DFT results

r2SCAN run on Mg2AsBiO6 [R3] finished: bulk modulus B0 = 146 GPa
PBEsol run on YLu2TaO7 (yttrium lutetium tantalum oxide) [Cmcm], +2.25% biaxial strain in the (001) plane, other dimensions held finished: reciprocal of the direction-averaged inverse hole effective mass = 1.562 m_e, strain energy = 14.28 meV atom⁻¹, direction-averaged in-plane stress σip (positive for tension) = 7.996 GPa
EAM (force field) run on intermetallic Ti5Cu6Al [Immm], -0.8% biaxial strain in the (010) plane (remark: doubtful: it relaxed to a cell whose proportions differ from the given one's by over 8%) finished: strain energy = 0.066 meV atom⁻¹, direction-averaged in-plane stress σip (positive for tension) = -0.091 GPa
PBEsol run on ordered CaHf0.5Ti0.5O3 [P4/mcc] finished: cell volume per atom = 11.9 A^3/atom
rVV10 run on SnClI [Pnma] finished: shear modulus (VRH average) = 9.70 GPa, Hill-averaged Young's modulus = 24.69 GPa, ν (Hill average) = 0.272
MACE-MPA-0 (machine-learned potential) run on Ni6CuCo [P4/mmm] finished: E_f = 0.01 eV per atom
MACE-MPA-0 (machine-learned potential) run on TiMoN2 [R-3m] finished: elastic constant C44 = 142.0 GPa, ν (Hill average) = 0.320, longitudinal wave velocity of the polycrystalline aggregate = 7.730 km s⁻¹, transverse sound velocity vt of the polycrystalline aggregate = 3.980 km s⁻¹, Debye temperature from elastic wave velocities = 617.8 K
HSE06 run on Pb2Zn3Se3Te2 [R3m], at 1 GPa finished: theoretical VBM–CBM gap = 1.02 eV
LDA run on intermetallic Mo3Au5 [Cmmm], at 6 GPa finished: density of electronic states g(E) within roughly 0.2 eV on either side of the Fermi level = 1.132 states/eV per atom
TPSS run on BaNiCl6 (barium nickel chloride) [R-3m], at 1 GPa (remark: doubtful: the gap is so narrow that the bands may be crossed or inverted) finished: theoretical Eg (direct) = 0.083 eV
r2SCAN run on intermetallic MgWCo4Ga2 [P4/mmm] finished: density of electronic states g(E) within roughly 0.2 eV on either side of the Fermi level = 0.453 states/eV per atom, spin polarisation of the electronic states near the Fermi level = 28.33 %, largest atomic spin magnetic moment = 0.793 Bohr magnetons
r2SCAN run on CaTiSeO6 [P-31m] finished: E_f = -1.99 eV per atom
MACE-MPA-0+D3(BJ) (machine-learned potential) run on In2Al5P3As4 [R3m], at 3 GPa finished: cell volume per atom = 22.4 A^3/atom
r2SCAN run on AlBiO3 (aluminum bismuth oxide) [C2/m], -2% biaxial strain in the (001) plane finished: cell volume per atom = 11.9 A^3/atom
GAM run on NaC2N3 [Pnma] (remark: doubtful: it includes the strain energy of another functional's geometry) finished: E_f = -0.06 eV per atom
r²SCAN+rVV10 run on ordered Sb0.75As0.25Bi3 [R3m] finished: cell volume per atom = 34.9 A^3/atom
PBEsol run on NaAgBaMnV2O8 [P3m1] finished: electron band mass = 1.21 m_e
PBEsol run on USbBi [P4/nmm], +1.2% biaxial strain in the (100) plane finished: density of electronic states g(E) within roughly 0.2 eV on either side of the Fermi level = 2.632 states/eV per atom, spin polarisation of the electronic states near the Fermi level = 85.33 %, largest atomic spin magnetic moment = 1.950 Bohr magnetons, strain energy = 1.639 meV atom⁻¹, direction-averaged in-plane stress σip (positive for tension) = 0.947 GPa
BLYP run on ordered Cd0.25Mg0.5Zn0.25S [P3m1], P3m1 order with 10% unlike pairs (remark: doubtful: it includes the strain energy of another functional's geometry) finished: E_f = -1.18 eV per atom
r2SCAN run on GeBi2Sb2S7 [P-3m1] (remark: doubtful: it includes the strain energy of another functional's geometry) finished: E_f = -0.28 eV per atom
PBEsol run on Na3VSSe3 [R3m] finished: E_f = -0.86 eV per atom
optB88-vdW run on Sr2S3 (strontium sulfide) [P-1] finished: cell volume per atom = 26.5 A^3/atom
PBEsol run on intermetallic MnCo3 [P6_3/mmc], on the lattice of WCo3 (remark: doubtful) finished: theoretical VBM–CBM gap = 0.00 eV
rev-vdW-DF2 run on Hf2MoSnTe6S2 [P2/m] finished: theoretical VBM–CBM gap = 0.00 eV
HSE06 run on Nb2Re2Se5Te3 [P3m1], on the lattice of Pt2Re2Se5Te3 finished: magnetic moment = 0.13 μ_B/atom
PBEsol run on intermetallic IrCo2Ni8 [C2/m], -3% uniaxial strain along [010] finished: cell volume per atom = 10.7 A^3/atom
r²SCAN+D4 run on C2Cl3N [Cmc2_1], at 3 GPa finished: theoretical Eg (direct) = 4.794 eV
HSE06 run on ordered PbS0.25Se0.75 [Cmmm] finished: E_f = -0.59 eV per atom
optB86b-vdW run on C40H60N2O6 [P-1] finished: theoretical Eg (direct) = 1.240 eV; vs expt.: C40H60N2O6 (P-1): optical gap = 1.91 eV (film, optical absorption)
r2SCAN run on B1 YSe finished: density of electronic states g(E) within roughly 0.2 eV on either side of the Fermi level = 0.492 states/eV per atom, average band velocity magnitude at EF = 8.553 10⁵ m/s
SOGGA11 run on K2NiF4-type Sr2TiO4, +3% shear strain between [110] and [001] (remark: doubtful) finished: electron band mass = 0.67 m_e
r2SCAN run on ZnSiO3 [R32], -1.5% biaxial strain in the (0001) plane (remark: doubtful) finished: reciprocal of the direction-averaged inverse hole effective mass = 1.283 m_e